Calculated properties

With PET-OMat-S (machine-learned potential), we obtain for Mn1 Ni4 Y1 (space group F-43m, no. 216) a V/N of 14 Å³/atom.
With PET-MAD-S 1.6 (machine-learned potential), we obtain for Rb2Ge3Te5 (space group C2/m) a softest optical mode frequency at q = 0 (negative if unstable) of 17.15 cm⁻¹.
Calculations on AgCu2GaS4 (space group Pmn21) with PBEsol yield a V/N of 19 Å³/atom.
Calculations on S2 Se2 Ti1 Zr1 (space group P-3m1, no. 164) with HSE06+D3(BJ) yield a computed energy band gap of 0.7 eV.
Calculations on Na1 O4 Se1 (space group P-1, no. 2) with MACE-MPA-0 (machine-learned potential) yield a Hill shear modulus of 14.02 GPa, a Young's modulus (Voigt–Reuss–Hill average) of 36.03 GPa, a Poisson's ratio (Hill) of 0.284, a longitudinal sound velocity vl (polycrystalline) of 3.920 km s⁻¹, a transverse elastic wave velocity in the polycrystal of 2.152 km s⁻¹ and a θD^el of 288.5 K.
In the lab, La2NiO4 (I4/mmm) shows a volume of 13.61 Å³/atom (diffraction). With PBEsol, we obtain for La2NiO4 (space group I4/mmm) a V/N of 13 Å³/atom.
With r2SCAN+D4, we obtain for C7H5NTe5 (space group P-1) a V/N of 17 Å³/atom.
Calculations on Hf1 Ni1 Si3 (space group P2/m, no. 10) ((100) plane strained biaxially by -1.6%) with HSE06 yield a computed energy band gap of 0.0 eV.
Calculations on Co3PdTe8 (space group C2/m) with PBEsol yield a ΔEf of -0.3 eV/atom.
With r2SCAN, we obtain for Al2 In1 (space group P-3m1, no. 164) ((0001) plane strained biaxially by -1%) a V/N of 19 Å³/atom.
With MVS, we obtain for C18H10F2N2 (space group P2_1/c, no. 14) (remark: doubtful) an electron band mass of 2.94 mₑ.
Calculations on Ag3 Na1 Te4 Ti1 (space group P-43m, no. 215) with MS2 (remark: doubtful: it includes the strain energy of another functional's geometry) yield a ΔEf of -0.4 eV/atom.
Calculations on Ag1 O6 Ru1 Ta1 (space group P312, no. 149) with HSE06 yield a computed energy band gap of 0.0 eV.
Experimentally, P1 W1 (Pnma) has a volume of 14.39 Å³/atom (diffraction). With r2SCAN, we obtain for P1 W1 (space group P6_3/mmc, no. 194) a V/N of 15 Å³/atom.
Calculations on Cu2 In5 P4 S4 Sc1 (space group I-42m, no. 121) with MACE-MPA-0 (machine-learned potential) yield a V/N of 24 Å³/atom.
With PBEsol, we obtain for Fe4Ni2AlGa (space group P-4m2) a ΔEf of -0.2 eV/atom.
In the lab, unstrained MnTe (NiAs type, P63/mmc) shows an ordered moment of 5 μB (for Mn). Calculations on zinc-blende MnTe ((111) plane strained biaxially by +1.5%) with HSE06 yield a highest spin magnetic moment among all atomic sites of 4.540 Bohr magnetons.
Calculations on H2 Ra2 S1 (space group I4/mmm, no. 139) with LDA yield a median optical excitation energy of 5.481 eV.
With optB86b-vdW, we obtain for C1 Ca6 Cl6 Te1 (space group P4/mmm, no. 123) a V/N of 26 Å³/atom.
With M08-HX, we obtain for BaSrHfS4 (space group Cmmm) (-0.5% biaxial strain in the (001) plane) a computed energy band gap of 3.9 eV.
With PBEsol, we obtain for K3InH2F4 (space group C2/m) a V/N of 18 Å³/atom.
With PET-OMat-S (machine-learned potential), we obtain for Se6 Sr1 Zn5 (space group C2/m, no. 12) a softest optical mode frequency at q = 0 (negative if unstable) of -48.73 cm⁻¹.
Calculations on La1 N1 O2 Zr1 (space group Pmma, no. 51) with MACE-MPA-0 (machine-learned potential) yield a V/N of 15 Å³/atom.
As measured, Cs2 F6 Pt1 (Fm-3m) has a = 9.055 Å (X-ray powder diffraction). Calculations on Cs2 F6 Pt1 (space group Fm-3m, no. 225) with PBEsol yield a calculated density of 5.295 g cm⁻³, an average distance from each atom to its closest neighbor of 2.226 Å, a unit cell dimension a of 8.968 Å and an average distance from the Pt site to its 6 nearest neighbors of 1.953 Å.